Q: What does SevenNet-l3i5+D3(BJ) (machine-learned potential) give for a (11-20) slab of ZnSiN2 (zinc silicon nitride) in #160 (4.5 Å film)?
A: The surface energy is 1.7 J/m2.

Task: estimate the PET-MAD-S 1.6 (machine-learned potential) result for a neutral Ge-on-Si antisite (next to 1 C) in Si2CGe in #160 (28-atom cell, from the pure elements).
Answer: formation energy 0.5 eV

Task: estimate the MACE-MPA-0 (machine-learned potential) result for BaHfO2 in #160 (remark: without LO-TO splitting).
Answer: highest zone-center phonon 570 cm-1

Task: estimate the HSE06@PBE result for the (11-20) surface of MgZn3O4 in P3m1 (6.4 Å film).
Answer: calculated smallest direct gap 3.630 eV
In experiments on MgZn3O4 (alloy, P63mc), the band gap is 3.83 eV (film, optical absorption).

Q: What does LDA give for Fe2PdPtNi4 in #25?
A: The magnetic moment is 1.2 μB/atom.

Task: estimate the r²SCAN result for La2AuAgSb4 in P-4m2.
Answer: density of states within about 0.4 eV of the Fermi level 0.255 states/eV per atom

Q: What does rVV10 give for B2NP (11-20) in #160 (4.3 Å film) (remark: doubtful: it includes the strain energy of another functional's geometry)?
A: The surface energy is 1.1 J/m2.

Task: estimate the HSE06 result for a two-dimensional crystal of WSeTe in #186 (3 layers).
Answer: calculated band gap 0.6 eV

Task: estimate the r²SCAN result for Sr3MgIrO6 in #167.
Answer: largest spin moment on one atom 0.441 μB

Q: What does r2SCAN+D3(BJ) give for a two-dimensional crystal of HfSSe in #11 (3 layers)?
A: The ionization potential is 6.1 eV.

Task: estimate the PBE result for BiLuO3 in #156.
Answer: lattice constant a 3.703 Å, lattice constant c 6.010 Å, density 10.05 g/cm³, mean distance to the nearest neighbour 2.296 Å and mean distance from Lu to its 7 nearest neighbours 2.350 Å

Q: What does PBEsol give for a (10-11) slab of GeSb2Te4 (GST-124) in #166 (3.7 Å film)?
A: The surface energy is 0.4 J/m2.